DFT results

formula	symmetry	functional	remark	result	lab value
orthorhombic Ca₃Bi₄	Fdd2, orthorhombic	r²SCAN, with independent particles	-	thin-film extinction coefficient (k) at λ = 248 nm 2.17; n (film, λ = 248 nm) 1.59	-
rhombohedral CsErSe₂	R-3m, rhombohedral	HSEsol	4f moments left out	total magnetic moment per atom 0.0 μB per atom	-
AuCu3-type LaPd₃	-	r2SCAN	-	ρ 10.25 g/cc; decomposition energy ΔEd (compound minus competing phases) -60 meV per atom; cohesion energy 4.88 eV per atom; N(EF) 0.23 per eV per atom	-
tetragonal IrTaO₄	I4₁md, tetragonal	r2SCAN	-	electronic contribution to the dielectric constant from r2SCAN 7.79	-
monoclinic Cu₂CdSnTeSe₃	Cm, monoclinic	HSE06	-	mean atomic volume 26 Å^3/atom	-
BaY2Te4	Pnma	DD-r²SCANH with spin-orbit coupling	-	calculated energy gap 1.6 eV	-
orthorhombic LaNiIn₄	Cmcm, orthorhombic	r2SCAN	-	modulus of elasticity in shear 36 GPa; modulus of elasticity 93 GPa	-
tetragonal KBH₄	P4₂/nmc, tetragonal	r2SCAN	-	mean atomic volume 12 Å^3/atom	volume = 12.01 Å³/atom (diffraction)
trigonal InSnSb	P3m1, trigonal	the bands' velocities (r²SCAN, with PBEsol's spin-orbit correction)	-	plasma frequency (r2SCAN, with any SOC correction) 5.91 eV	-
rhombohedral Zr₆CN₃	R3, rhombohedral	Meep, on r²SCAN	-	248 nm extinction ratio as a wire-grid polarizer 38.8 dB; wire-grid transmission for the passed polarisation at 248 nm 43 %	-
rhombohedral CuGePS	R3m, rhombohedral	r2SCAN	without scattering by electrons	BTE-calculated LTC along the a axis at 300 K using r2SCAN 19.55 W m⁻¹ K⁻¹; b-axis κl at T = 300 K obtained by solving the BTE with the r²SCAN functional 19.55 W m⁻¹ K⁻¹; c-axis phonon thermal conductivity κph at T = 300 K (Boltzmann transport equation, r²SCAN meta-GGA) 17.11 W m⁻¹ K⁻¹; κL (avg., isotopically pure, 300 K, r2SCAN-BTE) 19.37 W m⁻¹ K⁻¹; lattice thermal conductivity along the most conductive direction at 300 K (BTE, r2SCAN) 19.55 W m⁻¹ K⁻¹	-
orthorhombic Cd₂ZnS₃	Cmc2₁, orthorhombic	r2SCAN	-	BTE-calculated LTC along the a axis at 300 K using r2SCAN 8.14 W m⁻¹ K⁻¹; b-axis κl at T = 300 K obtained by solving the BTE with the r²SCAN functional 8.49 W m⁻¹ K⁻¹; c-axis phonon thermal conductivity κph at T = 300 K (Boltzmann transport equation, r²SCAN meta-GGA) 9.04 W m⁻¹ K⁻¹; mean free path above which phonons carry half of the heat at 300 K (Boltzmann transport, r²SCAN) 168.2 nm; κL (avg., isotopically pure, 300 K, r2SCAN-BTE) 8.85 W m⁻¹ K⁻¹; 4-phonon to total scattering rate ratio for heat-carrying modes (phonon BTE, r2SCAN, 300 K) 22.7 %	-
rhombohedral CuGeAsTe	R3m, rhombohedral	Boltzmann equation in r²SCAN+rVV10	-	relative coherence contribution to the lattice thermal conductivity at 300 K (BTE, r2SCAN) 0.00 %; mean phonon Γ/ω (r2SCAN+vdW, 300 K) 0.8 %	-
triclinic BaY₂(TeO₃)₄	P-1, triclinic	r²SCANh, of the electrons alone, at long wavelengths	-	double refraction 0.131; refractive index (RI) 1.804	-
Ga2MoO6	P42/mnm	phonons at Γ and the response to a field (r²SCAN)	-	static dielectric constant εs (AMSET input) 48.7; effective polar optical phonon energy 64 meV	-
orthorhombic CuMgO₂	Cmme, orthorhombic	HSE06	without scattering by spins	lattice thermal conductivity κa at 300 K (Boltzmann transport, HSE06 hybrid functional) 17.02 W m⁻¹ K⁻¹; lattice thermal conductivity κb at 300 K from HSE06 BTE calculations 18.51 W m⁻¹ K⁻¹; κL,c (300 K, BTE, HSE06) 16.88 W m⁻¹ K⁻¹; direction-averaged LTC in the isotopically pure limit at 300 K (phonon BTE at the HSE06 level) 17.95 W m⁻¹ K⁻¹; lattice thermal conductivity (LTC) along the highest-LTC direction, HSE06-BTE, 300 K 18.51 W m⁻¹ K⁻¹	-
tetragonal CaIr₂Ge₂(105)	I4/mmm, tetragonal	r2SCAN	-	work function 3.7 eV	-
orthorhombic VO	Pmmn, orthorhombic	Boltzmann equation in the hybrid HSE06	-	relative coherence contribution to the lattice thermal conductivity at 300 K (BTE, HSE06) 0.19 %; mean relative phonon linewidth at 300 K (BTE, HSE06) 0.59 %	-
cubic CsVN₂	Fd-3m, cubic	r2SCAN	-	lattice thermal conductivity along the most conductive direction at 300 K (BTE, r2SCAN) 8.24 W m⁻¹ K⁻¹	-
cubic ZrO₂	Fm-3m, cubic	r²SCAN+rVV10	-	formation enthalpy -3.8 eV per atom	ZrO2 (monoclinic, P21/c): formation enthalpy = -261.5 kcal/mol (298 K)
monoclinic Ba₂BiNbO₆(011)	C2/m, monoclinic	r²SCAN+rVV10	-	surface energy γ 0.8 J/m^2	-
monoclinic BiAsTe₃	P2₁/m, monoclinic	r²SCAN's bands fitted to HSE06's (with spin-orbit coupling)	-	Eg used (HSE06+SOC) 0.40 eV	-
rhombohedral Sr₃Al₂O₆	R-3, rhombohedral	PBE0	-	calculated minimum direct band gap 5.69 eV; calculated Eg (with SOC) 5.66 eV; ρ 4.06 g/cc; decomposition energy ΔEd (compound minus competing phases) 28 meV per atom	Sr3Al2O6 (Pa-3): band gap = 6.3 eV
MgZn3Te4	I-42m	a model fitted to full electron-phonon transport (PBEsol, on bands fitted to HSE06's, with spin-orbit coupling)	-	optimized power factor S²σ for electron doping (directional mean, model calibrated on full matrix elements) 6.9 μW/(cm K²)	-